Simulation summary

Q: What does PBEsol give for SiO₂ (silicon dioxide) [No. 198]?
A: The length of lattice vector a is 7.175 Å, the density is 2.161 g/cm³, the average nearest-neighbor distance ⟨dNN⟩ is 1.615 Å, the d_min(O–first shell) is 1.609 Å and the d_max from O to its first coordination shell is 1.621 Å.
In the lab, it shows a = 7.16 Å (β-cristobalite). In the lab, SiO2 (amorphous, fused quartz fiber) shows a density of 2.2 g/cm³.

Q: What does LDA give for ScBiAl₂O₆ [No. 121] (at 10 GPa)?
A: The length of lattice vector a is 5.057 Å, the cell length c is 7.334 Å, the density is 7.153 g/cm³, the average nearest-neighbor distance ⟨dNN⟩ is 1.928 Å, the d_min(O–first shell) is 1.834 Å and the d_max from O to its first coordination shell is 1.856 Å.

Task: estimate the PBEsol result for B4N3P [Cm].
Answer: length of lattice vector a 10.21 Å, lattice parameter b 2.704 Å, cell length c 4.748 Å, density 3.319 g/cm³, average nearest-neighbor distance ⟨dNN⟩ 1.626 Å and β (conventional cell) 117.5 °

Task: estimate the PBE result for Co₃Zn₂ [No. 166] (no spin).
Answer: length of lattice vector a 2.562 Å, cell length c 30.57 Å, density 8.819 g/cm³ and average nearest-neighbor distance ⟨dNN⟩ 2.476 Å

Q: What does PBEsol give for ZrTi2N3 [I4/mmm]?
A: The length of lattice vector a is 3.078 Å, the cell length c is 13.00 Å, the density is 6.173 g/cm³ and the average nearest-neighbor distance ⟨dNN⟩ is 2.085 Å.

Task: estimate the PBE result for thortveitite-type indium germanate [No. 12].
Answer: length of lattice vector a 6.764 Å, lattice parameter b 8.972 Å, cell length c 5.009 Å, density 5.448 g/cm³, average nearest-neighbor distance ⟨dNN⟩ 1.838 Å and β (conventional cell) 102.5 °
Experimentally, it has a = 6.647, b = 8.773, c = 4.918 Å (300 K, X-ray diffraction, on the paper's own axes).

Q: What does PBE+D3(BJ) give for CoNiO₄ [No. 166] (-1.5% uniaxial strain along [11-20])?
A: The length of lattice vector a is 2.810 Å, the cell length c is 26.80 Å, the density is 4.987 g/cm³, the average nearest-neighbor distance ⟨dNN⟩ is 1.868 Å, the d_min(Co–first shell) is 1.865 Å and the d_max from Co to its first coordination shell is 1.876 Å.

Q: What does PBE give for TaMo [No. 65] (-0.8% biaxial strain in the (001) plane)?
A: The length of lattice vector a is 3.207 Å, the lattice parameter b is 4.633 Å, the cell length c is 4.513 Å, the density is 13.71 g/cm³, the average nearest-neighbor distance ⟨dNN⟩ is 2.769 Å and the d_min(Mo–first shell) is 2.769 Å.